Computed values

formula; symmetry; system; experimental value; theory; remark; average volume per atom [A^3/atom]
Ni4GeSi3; R3, rhombohedral; -; -; MACE-MPA-0 (machine-learned potential); -; 12
Ba2SrZr3O9; Cmmm, orthorhombic; -; -; r²SCAN; -; 15
Al2NP; P-6m2, hexagonal; -; -; LDA; -; 16
rhombohedral Bi; -; -; volume 34.99 Å³/atom (4 K, diffraction); CHGNet 0.3.0 (machine-learned potential); doubtful: it relaxed to a cell whose proportions differ from the given one's by over 8%; 35
rock salt GeSe; -; -; GeSe (Pnma): volume 22.91 Å³/atom (diffraction); PBE; -; 23
Fe3Al; P6_3/mmc, hexagonal; at 12 GPa; -; PBEsol; -; 11
InPt; Pm-3m; -; -; r²SCAN; -; 18
Ta2Cu; P4/mmm, tetragonal; -; -; r2SCAN+rVV10; -; 18
Ruddlesden-Popper Sr2TiO4; I4/mmm; +2% uniaxial strain along [100]; unstrained Sr2TiO4 (I4/mmm): volume 13.58 Å³/atom (diffraction); LDA; -; 13
Mn3CoGe4; R3, rhombohedral; at 4 GPa; -; PBE; -; 13
Ti3IrSi4; Pm, monoclinic; -; -; PBE; -; 15
RbLaS2; R-3m, rhombohedral; +2.4% biaxial strain in the (10-10) plane; unstrained RbLaS2 (R-3m): volume 30.54 Å³/atom (293 K, diffraction); PET-OMAD-S (machine-learned potential); -; 30
Zr2S3Se; P3m1, trigonal; -; -; optB88-vdW; -; 24
NiPtAg6Cu8; Pm, monoclinic; -1.2% biaxial strain in the (010) plane; -; PET-OMAD-S (machine-learned potential); -; 13
MnFe5; P2/m, monoclinic; -1% biaxial strain in the (010) plane; -; PBEsol; -; 11
NbMoSSe3; P3m1, trigonal; -; -; rev-vdW-DF2; -; 21
Au6CTe; P-6m2; -; -; PET-OMat-S (machine-learned potential); -; 20
TiMoAl4; Amm2, orthorhombic; +2% biaxial strain in the (010) plane; -; EAM (force field); doubtful: it relaxed to a cell whose proportions differ from the given one's by over 8%; 17
Pt3AgCuIn; P-6m2, hexagonal; at 2.5 GPa; -; PBEsol; -; 15
Cr2SeTe; P-3m1; -; -; PBE; -; 21
Al4SeS3; P-3m1, trigonal; P-3m1 order with 17% unlike pairs; -; PBE+D3(BJ); -; 22
SrMgCl4; P4/mmm, tetragonal; -; -; PBE; -; 25
TiNiSi2; P4/mmm, tetragonal; -; -; MACE-MPA-0 (machine-learned potential); -; 13
B1 HfC; -; -; -; SevenNet-0 (machine-learned potential); -; 13